DFT results

With PBEsol, we obtain for BaSrTe₂ in P4/mmm (under 3 GPa) (remark: doubtful) a relative permittivity εr (electronic contribution, averaged over directions) of 6.683, a mean phonon thermal conductivity κph at a temperature of 300 K of 9.370 W/(m K), a κL (⊥ c, 300 K) of 9.805 W/(m K), a κL along the c axis at 300 K of 8.500 W/(m K), a direction-averaged lattice contribution to the thermal conductivity at 300 K with every element isotopically pure of 9.565 W/(m K) and a long-wavelength index of refraction (isotropic average) of 2.585.

Calculations on molybdic anhydride (MoO₃) in P6₃ with PBEsol yield a static relative permittivity of 18.7. Experiment gives MoO3 (Pnma) a static permittivity of 18 (298 K, at 1-40 kHz).

With RS-DDH, we obtain for sodium carbodiimide (Na₂CN₂) in C2/m a calculated band gap of 5.84 eV.

With PBEsol, we obtain for Mo₃PtRh₂ in P4/mmm (in the V₃Rh₂Pt lattice) a ρ(300 K) of 9.6 micro-ohm cm.

With r2SCAN, we obtain for YRe2Ga2C in P4/mmm (on the lattice of YMn2Ga2C) (remark: without LO-TO splitting) a highest optical phonon frequency at Γ of 687 1/cm.

Calculations on AlNi₄Y in Cmmm with MACE-MPA-0 (machine-learned potential) yield a VRH shear modulus G of 64.65 GPa, a Young's modulus (Voigt–Reuss–Hill average) of 167.4 GPa, a VRH Poisson's ratio of 0.294, a longitudinal wave speed cL in a polycrystal of 5.687 km/s, a transverse elastic wave velocity in the polycrystal of 3.070 km/s and a Debye temperature from elastic constants of 421.8 K. Experimentally, AlNi4Y (Haucke compound, P6/mmm) has a Debye temperature of 449.4 K (polycrystal, calorimetric, low-temperature calorimetry).

With HSE06, we obtain for As₄Ga₅P in I4̄m2 (+1.6% (001) biaxial strain, out-of-plane dimension fixed) (remark: without LO-TO splitting) a highest optical phonon frequency at Γ of 348 1/cm.

Calculations on Ag₂CeCl₆Cs in R3 (in the CsNa₂CeCl₆ lattice) with r2SCAN yield a largest atomic spin magnetic moment of 0.996 Bohr magnetons.

With HSE06, we obtain for Pd₃Si in Pm3̄m (in the Ni₃Si lattice) a calculated band gap of 0.00 eV.

Calculations on AsGa₄P₂Sb in P3m1 (ε_[11̄00] = -1%, uniaxial) with r2SCAN (remark: without LO-TO splitting) yield a highest optical phonon frequency at Γ of 368 1/cm.

With r2SCAN+rVV10, we obtain for C₂Ti₃ in R3̄m a formation energy from the elements of -0.90 eV per atom.

With HSE06, we obtain for Bi₂PdPt₂ in R3̄m (-2% isotropic strain within the (0001) plane) an atomic volume of 20.8 A^3/atom.

Calculations on MgCuO2 in P4/mmm with PBEsol+D4 yield a lowest optical-branch frequency at the BZ center (negative for an imaginary mode) of -213.6 1/cm.

With TM, we obtain for AlNaSe₂ in I4/mcm an atomic volume of 22.1 A^3/atom. Experiment gives AlNaSe2 (C2/c) a volume of 24.88 Å³/atom (diffraction).

With HSE12s, we obtain for WPt in P-1 a calculated band gap of 0.00 eV.

With PET-MAD-S 1.6 (machine-learned potential), we obtain for SrIn5 in P6/mmm (+2.25% shear strain between [11-20] and [0001]) a lowest optical-branch frequency at the BZ center (negative for an imaginary mode) of 45.98 1/cm.